## TiSiO4 in P2, no. 3
rigid-ion Morse (force field) results
arithmetic mean of the Voigt and Reuss shear moduli: 23.60 GPa
E_VRH: 49.67 GPa
Poisson's ratio (Voigt–Reuss–Hill average): 0.052
polycrystalline longitudinal sound velocity: 4.477 km s⁻¹
polycrystalline shear wave velocity: 3.077 km s⁻¹
Debye characteristic temperature from elastic data: 399.6 K

## SnZnSeTe in Pm, no. 6, biaxial ε∥ = -1%, (001) plane
r²SCAN results
a: 4.482 Å
lattice constant b: 4.188 Å
cell parameter along the c axis: 6.493 Å
density: 5.414 g cm⁻³
mean nearest-neighbour (NN) spacing: 2.537 Å
distance from zinc to the closest atom in its first coordination shell: 2.388 Å

## Cr6Co6B in Fd-3m, no. 227
GGA-PBE results
net magnetic moment μ: 0.00 Bohr magnetons per atom

## SiGeO4 in P1, no. 1, under 2 GPa pressure
SCAN results
conduction-band effective mass: 0.57 m₀

## InAlGe in P63/mmc, at 8 GPa
GGA-PBEsol results
density: 6.483 g cm⁻³
mean nearest-neighbour (NN) spacing: 2.767 Å
distance from germanium to the closest atom in its first coordination shell: 2.700 Å
maximum distance from Ge to its first-shell neighbors: 2.700 Å
dilatation ΔV/V: -16.95 %

## Sn2GeSi in Pm, -2% uniaxial strain along [001]
DFT-LDA results
strain energy: 3.646 meV atom⁻¹
axial stress under uniaxial loading (tensile positive): -2.145 GPa

## InGa2Sb3 in P3m1, no. 156, under 1.5 GPa pressure
GGA-PBEsol results
cell volume per atom: 29.7 Å³ per atom

## VReS2Se2 in P-6m2, no. 187
rev-vdW-DF2 results
density of states N(E) averaged over approximately EF ± 0.2 eV: 0.699 states/eV per atom
spin polarization ratio near the Fermi energy: -21.76 %
largest on-site spin moment: 0.715 Bohr magnetons

## NiAg3 in Cmmm
GGA-PBEsol results
remark: doubtful
density of states N(E) averaged over approximately EF ± 0.2 eV: 0.590 states/eV per atom
mean Fermi velocity ⟨vF⟩: 4.654 10⁵ m/s

## AuAg3Sn4 in P2/m
LAK results
remark: doubtful: it includes the strain energy of another functional's geometry
ΔEf: 0.24 eV/atom

## In3PAs2 in P3m1, no. 156, biaxial ε∥ = +3%, (0001) plane
GGA-PBE results
lattice strain perpendicular to the (0001) planes: -1.670 %

## PHF2 in P212121, -2% biaxial strain in the (001) plane
r2SCAN+D3(BJ) results
cell volume per atom: 11.8 Å³ per atom

## InBN2 in P3m1, no. 156
SevenNet-0 (machine-learned potential) results
remark: without LO-TO splitting
ω_max(Γ): 1066 cm-1

## KLaNiO3 in C2/m
r²SCAN results
net magnetic moment μ: 0.00 Bohr magnetons per atom

## TaNbO5 in Pm, no. 6
MACE-MPA-0 (machine-learned potential) results
remark: doubtful
cell volume per atom: 14.3 Å³ per atom

## Cu6GaPb in Pmm2, no. 25, -2% strain applied along the [100] axis
GGA-PBEsol results
maximum distance from Ga to its first-shell neighbors: 2.854 Å
mean ε_trans: 0.944 %

## thortveitite-type Cd2As2O7, biaxial ε∥ = +0.75%, (001) plane
GGA-PBE results
maximum distance from O to its first-shell neighbors: 1.766 Å
lattice strain perpendicular to the (001) planes: -0.918 %

## Fe2PtPdNi4 in Amm2, no. 38
PET-OMat-S (machine-learned potential) results
ΔEf: -0.11 eV/atom

## BaFCl in P4/nmm, no. 129, biaxial ε∥ = -1.5%, (100) plane
GGA-PBEsol results
lowest optical phonon frequency at Γ (imaginary shown as negative): 81.22 cm-1
average high-frequency dielectric constant: 3.102
orientationally averaged refractive index in the long-wavelength limit: 1.761
measured: unstrained BaFCl (tetragonal, P4/nmm): refractive index 1.64 (at 589 nm, single index listed)

## Ba3B2As4 in P2_12_12_1, no. 19, under 2 GPa pressure
GGA-PBEsol results
maximum distance from B to its first-shell neighbors: 1.873 Å
dilatation ΔV/V: -6.216 %

## NbVO4 in Cmmm, no. 65, +1.5% strain applied along the [001] axis
r²SCAN results
density of states N(E) averaged over approximately EF ± 0.2 eV: 0.273 states/eV per atom
spin polarization ratio near the Fermi energy: 92.54 %
largest on-site spin moment: 1.787 Bohr magnetons
strain energy: 0.470 meV atom⁻¹
axial stress under uniaxial loading (tensile positive): -1.846 GPa

## half-Heusler TaFeSb
GGA-PBE results
total (electronic + ionic) dielectric constant: 36.8

## Pb4Sn2P2O13 in Imm2, no. 44
GGA-PBEsol results
calculated VBM–CBM gap: 0.83 eV

## PbGe3Se4 in Pm, no. 6, biaxial ε∥ = -1.5%, (001) plane
DFT-LDA results
remark: doubtful: the gap is so narrow that the bands may be inverted
harmonic average of the effective mass of holes over crystal directions: 0.272 m₀

## PbHg2I6 in R3m
MACE-MPA-0+D3(BJ) (machine-learned potential) results
ΔEf: -0.69 eV/atom

## GaSe, 2D form, in the GaS lattice
rSCAN results
VBM depth below vacuum: 6.05 eV

## ScSbSeTe2 in R3m, no. 160
optB88-vdW results
ΔEf: -0.85 eV/atom

## L12 PdNi3
GGA-PBEsol results
C12: 175.3 GPa
C44: 128.6 GPa
largest on-site spin moment: 0.711 Bohr magnetons
Poisson's ratio (Voigt–Reuss–Hill average): 0.307
polycrystalline longitudinal sound velocity: 5.817 km s⁻¹
polycrystalline shear wave velocity: 3.068 km s⁻¹

## Al4Hf3C6 in R-3m, -0.75% biaxial strain in the (0001) plane
GGA-PBEsol results
a: 3.277 Å
cell parameter along the c axis: 48.81 Å
density: 7.853 g cm⁻³
mean nearest-neighbour (NN) spacing: 2.099 Å
distance from aluminum to the closest atom in its first coordination shell: 1.921 Å
maximum distance from Al to its first-shell neighbors: 2.193 Å

## Cs2Pb2Cl3Br3 in P-4m2, at 1 GPa
HSE results
calculated VBM–CBM gap: 2.17 eV
measured: CsPbBr1.5Cl1.5 (alloy, Pnma) at ambient pressure: band gap 2.72 eV

## K2Sn2AsSb in P3m1, no. 156, ε = +2% along [1-100], all other strain components zero
GLLB-SC results
calculated minimum vertical band gap: 0.745 eV

## In2GaAlP4 in I-4, no. 82, biaxial ε∥ = +2%, (100) plane
AM05 results
conduction-band effective mass: 0.11 m₀